Computed values

Calculations on LiAlSe2 (I-42d) (-2.4% uniaxial strain along [100], other dimensions held) with GGA-PBEsol yield a hole mass (harmonic mean over directions) of 0.534 m_e, an energy relative to the unstrained cell of 2.689 meV/atom and a uniaxial stress, positive in tension of -1.391 GPa.
With GGA-PBEsol, we obtain for Al8C2S7O (Cm, monoclinic) ((010) biaxial strain, ε = +1.5%) a mean electron effective mass of 0.32 m_e.
With r2SCAN meta-GGA, we obtain for a sheet of ZnIn2S4 (remark: doubtful) an electron affinity of 6.53 eV.
With mBEEF, we obtain for Ge3SSe3Te2 (P3m1, trigonal) ((0001) biaxial strain, ε = -1.2%) a density of states within about 0.2 eV of the Fermi level of 0.508 states/eV per atom.
Calculations on zirconium boride (ZrB12) (Fm-3m, cubic) with PET-OMat-S (machine-learned potential) (remark: without LO-TO splitting) yield a highest zone-center phonon frequency of 1109 cm-1. Experimentally, it has a highest zone-centre phonon of 1090 cm⁻¹ (single crystal, polarised Raman scattering).
Calculations on Na6Si2O7 (P2/c, monoclinic) with GW (G₀W₀@r²SCAN) yield a theoretical band gap of 6.11 eV.
With TASK, we obtain for francium mercury phosphide (Fr4HgP2) (R-3m, rhombohedral) a theoretical band gap of 2.17 eV.
Calculations on In3AgAu2Y2Ca (Cm, monoclinic) with PET-MAD-S 1.6 (machine-learned potential) yield a volume of 23.1 Å³/atom.
Calculations on Co3NiS6 (R-3) with DFT-LDA yield a density of states within about 0.2 eV of the Fermi level of 0.629 states/eV per atom.
Calculations on copper telluride (CuTe5) (Cmmm, orthorhombic) with DFT-LDA yield a density of states within about 0.2 eV of the Fermi level of 0.358 states/eV per atom.
Calculations on YSi3 (Pm-3m) with GGA-PBEsol yield a volume of 17.1 Å³/atom.
Calculations on MgBeZn2O4 (I-42m) with HSE06 hybrid DFT yield a theoretical band gap of 3.93 eV.
With HSE12s, we obtain for ordered Sb2S0.5Se2.5 (C2/m, monoclinic) a density of states within about 0.2 eV of the Fermi level of 0.061 states/eV per atom.
Calculations on barium lanthanum iridium oxide (Ba2LaIrO6) (C2/m, monoclinic) ((001) biaxial strain, ε = -1%) with HSE06 hybrid DFT yield a net magnetic moment of 0.20 μB/atom.
With GGA-PBEsol, we obtain for B2NAs (Cm, monoclinic) a density of states within about 0.4 eV of the Fermi level of 0.146 states/eV per atom.
With HSE06 hybrid DFT, we obtain for Be2CuScTe4 (Aem2) an energy relative to the I-42m order of -1.719 meV/atom.
Calculations on lanthanum platinum silicide (La2Pt5Si2) (P4/mmm, tetragonal) with GGA-PBEsol yield a bulk modulus of 143 GPa.
Calculations on MgLa2Co2 intermetallic (Cmmm, orthorhombic) (alternating spin-up and spin-down (001) planes) with GGA-PBEsol yield a volume of 22.9 Å³/atom.
With SevenNet-0 (machine-learned potential), we obtain for TaCr2Co5 intermetallic (Cmmm, orthorhombic) a formation energy of -0.02 eV/atom.
Calculations on barium aluminum sulfide (BaAl2S4) (I422, tetragonal) with HSE06 hybrid DFT yield a theoretical smallest direct gap of 4.952 eV. When BaAl2S4 (cubic, Pa-3) is measured, the band gap is 4.1 eV.
With PET-OMat-S (machine-learned potential), we obtain for Nb2TiSi2C5 (P3m1, trigonal) a bulk modulus of 181 GPa.
Calculations on C2H7N3S2 (P-1) with DFT-LDA yield a theoretical smallest direct gap of 1.410 eV.
With r2SCAN meta-GGA, we obtain for CoNi5Cu4 intermetallic (P4/mmm, tetragonal) (uniaxially strained by -2.4% along [100], zero transverse strain) (remark: doubtful) a spin polarisation near the Fermi level of -47.88 %.
Calculations on Cu3AsSe3 (R3c, rhombohedral) with r2SCAN meta-GGA yield a theoretical smallest direct gap of 0.933 eV.
Calculations on cesium rubidium cadmium fluoride (CsRb2CdF5) (Immm, orthorhombic) ((100) biaxial strain, ε = -0.75%) with r2SCAN meta-GGA (remark: doubtful) yield a hole mass (harmonic mean over directions) of 1.960 m_e.
Calculations on LiSc4Ru2 intermetallic (R-3m, rhombohedral) with HISS yield a theoretical band gap of 0.00 eV.
Calculations on molybdenum nitride (Mo4N3) (C2/m, monoclinic) with PET-MAD-S 1.6 (machine-learned potential) yield a volume of 10.8 Å³/atom.
With r²SCAN+rVV10, we obtain for chromium manganese selenide (Cr3MnSe8) (R-3m, rhombohedral) ((0001) biaxial strain, ε = -3%) a net magnetic moment of 0.81 μB/atom.
With rVV10, we obtain for C14H18Au2Cl4N2 (C2/m, monoclinic) ((001) biaxial strain, ε = +0.75%) a volume of 11.2 Å³/atom. Experimentally, unstrained C14H18Au2Cl4N2 (C2/m) has a volume of 11.88 Å³/atom (298 K, diffraction).
Calculations on C10H6Te2 (P-1, triclinic) with HSE06+D3 yield a volume of 13.2 Å³/atom. As measured, it has a volume of 13.11 Å³/atom (298 K, diffraction).
Calculations on vanadium gallium carbide (V3GaC) (Cmcm, orthorhombic) with r2SCAN meta-GGA yield a refractive index at 589 nm of 3.426 and a refractive index at 193 nm of 1.966.
Calculations on Al3CuLiNiY3 (P-62c, hexagonal) ((0001) biaxial strain, ε = +0.8%) with DFT-LDA yield a theoretical band gap of 0.00 eV.